{"compound": "BaCa3O4", "space_group": "C2/m", "method": "PBEsol", "remark": "doubtful", "mean electron mass [m_e]": 0.53}
{"compound": "TiWO5", "space_group": "Pmn21", "system": "+1% biaxial strain in the (001) plane", "method": "LDA", "calculated smallest direct gap [eV]": 1.904}
{"compound": "NaGe2", "space_group": "P-3m1", "method": "TPSS", "density of states within about 0.2 eV of the Fermi level [states/eV per atom]": 0.445, "mean Fermi velocity [10⁵ m/s]": 5.106}
{"compound": "aurostibite (AuSb2)", "method": "PET-MAD-S 1.6 (machine-learned potential)", "remark": "without LO-TO splitting", "top optical phonon [cm-1]": 152}
{"compound": "InS", "space_group": "Pnnm", "system": "+1.2% biaxial strain in the (100) plane", "method": "PBE", "lattice constant a [Å]": 4.759, "lattice constant b [Å]": 10.81, "lattice constant c [Å]": 4.045, "density [g/cm³]": 4.688, "mean distance to the nearest neighbour [Å]": 2.549, "shortest distance from S to its first shell of neighbours [Å]": 2.549, "experiment": "InS (orthorhombic, Pnnm): a = 4.451, b = 10.65, c = 3.946 Å (single crystal, 275 K, single-crystal X-ray diffraction, on the paper's own axes); unstrained InS (orthorhombic, Pnnm): density = 5.2 g/cm³ (298 K)"}
{"compound": "Mn3Fe3Sn2", "space_group": "P4mm", "method": "LAK", "remark": "doubtful", "volume [Å³/atom]": 16.3}
{"compound": "RuFe", "space_group": "Pm-3m", "method": "SCAN", "density of states within about 0.2 eV of the Fermi level [states/eV per atom]": 1.329, "mean Fermi velocity [10⁵ m/s]": 3.239, "spin polarisation near the Fermi level [%]": 27.73, "largest spin moment on one atom [μB]": 3.066}
{"compound": "ZnCd3Te4", "space_group": "P-43m", "method": "PBE", "volume [Å³/atom]": 34.1}